monoclinic sodium hafnium oxide Na2Hf2O5 (space group C2/m, No. 12), +0.75% strain applied along the [100] axis | DD-PBE0 | calculated smallest direct gap 6.659 eV
CdI2-type NiO2, +1.6% strain applied along the [1-100] axis | M06-SX | calculated smallest direct gap 3.230 eV
monoclinic copper niobium oxide CuNbO3 (space group C2/m, No. 12), +2% (001) biaxial strain | GW (G0W0 from r2SCAN) | calculated smallest direct gap 2.328 eV [expt.: unstrained CuNbO3 (C2/m): smallest direct gap = 2.09 eV (powder, diffuse reflectance)]
orthorhombic NaHSe (space group Amm2, No. 38) | HSE | calculated smallest direct gap 3.043 eV | hole mass (harmonic mean over directions) 0.797 m_e
monoclinic lithium mercury bromide LiHgBr3 (space group C2/m, No. 12) | r2SCAN+D3(BJ) | calculated smallest direct gap 2.303 eV
2H-SiC (space group P63mc) | PBEsol+D3(BJ) | calculated smallest direct gap 3.880 eV [expt.: SiC (3C, F-43m): smallest direct gap = 6.0 eV (298 K)]
monoclinic CdSnGeZnSe4 (space group Pm, No. 6) | r²SCAN | calculated smallest direct gap 1.165 eV
bismuthinite (Bi2S3) (space group Pnma, No. 62), +1.5% (100) biaxial strain | HSE06+D3(BJ) | calculated smallest direct gap 1.910 eV | energy relative to the unstrained cell 3.318 meV/atom | mean in-plane stress, positive in tension 1.440 GPa [expt.: Bi2S3 (Pnma): smallest direct gap = 1.7 eV (electrodeposited film)]
monoclinic aluminum tantalum oxide AlTaO4 (space group C2/m, No. 12), lattice parameters set to GaTaO4 values | HSE | calculated smallest direct gap 6.060 eV
tetragonal Hg2SiTe4 (space group I-42m, No. 121) | rev-vdW-DF2 | calculated smallest direct gap 0.634 eV
orthorhombic InGaB2Sb4 (space group Amm2, No. 38) | HISS | calculated smallest direct gap 0.396 eV
monoclinic rubidium thallium sulfide RbTlS5 (space group Cm, No. 8) | DD-PBE0 | calculated smallest direct gap 3.158 eV
In5Ga2P3As4 (space group R3m) | HSE | calculated smallest direct gap 0.456 eV | hole mass (harmonic mean over directions) 0.130 m_e
monoclinic Sb2O3 (space group P21/c, No. 14), -1.2% (010) biaxial strain | HSE06+D3(BJ) | calculated smallest direct gap 3.542 eV | energy relative to the unstrained cell 1.500 meV/atom | mean in-plane stress, positive in tension -1.221 GPa [expt.: unstrained Sb2O3 (orthorhombic, Pccn): optical gap = 3.3 eV]
hexagonal sodium beryllium arsenide NaBeAs (space group P63/mmc, No. 194), lattice parameters set to NaBeSb values | r²SCAN | calculated smallest direct gap 1.615 eV
monoclinic HgGa2S2Se2 (space group C2, No. 5), 2 GPa | evGW0@r2SCAN | calculated smallest direct gap 2.530 eV
Rb2HgSnTe4 (space group I-42m) | vdW-DF-cx (remark: doubtful: the gap is so narrow that the bands may be crossed or inverted) | calculated smallest direct gap 0.343 eV
chalcopyrite CdGeP2 (space group I-42d), +1% biaxial strain in the (001) plane, other dimensions held | PBE0 | calculated smallest direct gap 2.180 eV | energy relative to the unstrained cell 2.339 meV/atom | mean in-plane stress, positive in tension 1.636 GPa [expt.: unstrained CdGeP2 (I-42d): band gap = 1.72 eV]
triclinic AlPSSe3 (space group P1, No. 1) | DSH | calculated smallest direct gap 3.185 eV
hexagonal Ba3BPO3 (space group P63/mmc, No. 194) | HSE | calculated smallest direct gap 2.520 eV
tetragonal potassium sodium lutetium fluoride K2NaLuF6 (space group I4/m, No. 87) | DD-RSH-CAM | calculated smallest direct gap 13.43 eV
chalcopyrite AgAlSe2 | r²SCAN | calculated smallest direct gap 1.785 eV [expt.: band gap = 2.55 eV]
MgCdSTe (space group P3m1) | HSE | calculated smallest direct gap 1.577 eV
monoclinic cesium rubidium indium bromide CsRb2InBr4 (space group P2/m, No. 10) | HSE | calculated smallest direct gap 4.133 eV